Calculated properties

[GGA-PBEsol] Mg2TiGeO6 (R3), -0.8% uniaxial strain along [0001]: cell length a = 5.024 Å, unit-cell edge length c = 13.65 Å, D_calc = 4.424 g/cm³, mean distance to the closest neighbouring atom = 1.902 Å, shortest Ge–neighbor distance in the first coordination shell = 1.852 Å, longest Ge–neighbour distance in the first coordination sphere = 1.990 Å
[PBE+U] Na7VO6 (R3): cell length a = 6.437 Å, unit-cell edge length c = 15.13 Å
[GGA-PBE] raspite (PbWO4) (P21/c): cell length a = 5.697 Å, unit-cell parameter b = 5.080 Å, unit-cell edge length c = 13.93 Å, D_calc = 7.961 g/cm³, mean distance to the closest neighbouring atom = 1.943 Å, lattice parameter β (conventional cell) = 109.7 deg [expt.: a = 5.567, c = 13.577 Å (single crystal, single-crystal X-ray diffraction, on the paper's own axes), density 8.46 g/cm³ (raspite, monoclinic, 298 K)]
[PBE+U] Cs3CuMnO4 (Cmcm): cell length a = 6.607 Å, unit-cell parameter b = 10.55 Å, unit-cell edge length c = 11.38 Å
[GGA-PBEsol] 8H-ZnS: cell length a = 3.786 Å, unit-cell edge length c = 24.76 Å, D_calc = 4.211 g/cm³, mean distance to the closest neighbouring atom = 2.319 Å [expt.: a = 3.82, c = 24.96 Å (8H); ZnS (wurtzite, P63mc): density 4.09 g/cm³ (natural mineral)]
[GGA-PBE] ScTaO4 (P21): cell length a = 5.058 Å, unit-cell parameter b = 5.096 Å, unit-cell edge length c = 5.277 Å, D_calc = 7.181 g/cm³, mean distance to the closest neighbouring atom = 2.027 Å, lattice parameter β (conventional cell) = 99.69 deg
[rev-vdW-DF2] MnSnN2 (P3m1), biaxially strained by +0.75% in the (0001) plane: cell length a = 3.173 Å, unit-cell edge length c = 6.835 Å, D_calc = 5.618 g/cm³, mean distance to the closest neighbouring atom = 1.936 Å, shortest N–neighbor distance in the first coordination shell = 1.831 Å, longest N–neighbour distance in the first coordination sphere = 1.882 Å
[GGA-PBEsol] SnSiO4 (P2): cell length a = 5.739 Å, unit-cell parameter b = 5.274 Å, unit-cell edge length c = 8.401 Å, D_calc = 4.171 g/cm³, mean distance to the closest neighbouring atom = 1.719 Å, lattice parameter β (conventional cell) = 98.12 deg
[GGA-PBEsol] MgZn3O4 (P3m1): cell length a = 3.251 Å, unit-cell edge length c = 10.37 Å, D_calc = 4.978 g/cm³, mean distance to the closest neighbouring atom = 1.973 Å
[PBE+D3(BJ)] In2SbBi (P4mm), pressurized to 3 GPa: cell length a = 4.839 Å, unit-cell edge length c = 4.567 Å, D_calc = 8.701 g/cm³, mean distance to the closest neighbouring atom = 3.051 Å, shortest Bi–neighbor distance in the first coordination shell = 3.089 Å, longest Bi–neighbour distance in the first coordination sphere = 3.089 Å
[r²SCAN] ScCd3 (Fm-3m), at 3 GPa: cell length a = 6.853 Å, D_calc = 7.888 g/cm³, mean distance to the closest neighbouring atom = 2.967 Å, mean Sc-site bond distance (CN = 8) = 2.967 Å
[GGA-PBE] YScInN3 (I4mm): cell length a = 3.344 Å, unit-cell edge length c = 14.17 Å, D_calc = 6.092 g/cm³, mean distance to the closest neighbouring atom = 2.279 Å